InGaZnO4 (R3m) by PET-OMat-S (machine-learned potential) -> atomic volume 12.2 Å^3/atom
tetragonal NbRhCo2 (P4/mmm) by GGA-PBEsol -> atomic volume 12.5 Å^3/atom
CoSi (Pnma), -0.5% uniaxial strain along [010] by GGA-PBEsol -> atomic volume 11.3 Å^3/atom
ilmenite-type sodium niobate (R-3) by SevenNet-l3i5 (machine-learned potential) -> atomic volume 13.5 Å^3/atom [observed: volume = 12.83 Å³/atom (diffraction)]
Y2SiMoO8 (I-4), +1.2% biaxial strain in the (001) plane by SevenNet-0+D3(BJ) (machine-learned potential) -> atomic volume 11.9 Å^3/atom
LaNiGe2Sn (I4mm) by r2SCAN-L -> atomic volume 20.8 Å^3/atom
In4Si3GeO14 (P1) by r2SCAN+D3(BJ) -> atomic volume 12.0 Å^3/atom
trigonal SnGe6C (P3m1) by GFN1-xTB (tight binding) -> atomic volume 22.3 Å^3/atom
orthorhombic ordered MnFeHf0.5Zr0.5Si2 (C222) by SevenNet-0 (machine-learned potential) (remark: doubtful: it relaxed to a cell whose proportions differ from the given one's by over 8%) -> atomic volume 14.1 Å^3/atom
orthorhombic Ti3VSi4 (Pmmm) by GGA-PBEsol -> atomic volume 13.8 Å^3/atom
rhombohedral LaBiAl2O6 (R3) by r²SCAN -> atomic volume 11.0 Å^3/atom
tetragonal LiZrBi (P4/nmm) by r²SCAN -> atomic volume 25.0 Å^3/atom